First-principles data

- TiMo2Ir (space group F-43m): MACE-MPA-0 (machine-learned potential) lowest optical phonon at the zone centre (negative if imaginary) 117.7 cm⁻¹
- zinc blende CdSe, (110) plane strained biaxially by -3%: BLYP volume 30 Å³/atom; vs measured: unstrained CdSe (P63mc): volume = 28.05 Å³/atom (diffraction)
- CdMgSSe (space group P3m1): r²SCAN (remark: without LO-TO splitting) top optical phonon 379 cm-1
- AgBO2 (space group C2/c): r2SCAN+D3(BJ) hole mass (harmonic mean over directions) 1.922 m_e
- Ba2LaBiO6 (space group C2/m): r2SCAN+D3(BJ)-ATM (remark: without LO-TO splitting) top optical phonon 653 cm-1
- InGa3Sb3As (space group Pmm2), uniaxial strain ∥ [100]: +1.5%, transverse dimensions constant: WC theoretical band gap 0.0 eV
- Y2TaNbSi2 (space group P-4m2): PET-OMat-S (machine-learned potential) volume 21 Å³/atom
- MgCd3 (space group I4/mmm), at the lattice parameters of MgAg3: r²SCAN density of states within about 0.2 eV of the Fermi level 0.304 states/eV per atom, mean Fermi velocity 11.70 10⁵ m/s, Drude plasma energy (mean over directions) 9.011 eV, Drude plasma energy (in the basal plane) 9.065 eV, Drude plasma energy (along c) 8.900 eV, resistivity times mean free path, ρλ (mean over directions) 8.713 10⁻¹⁶ Ω m²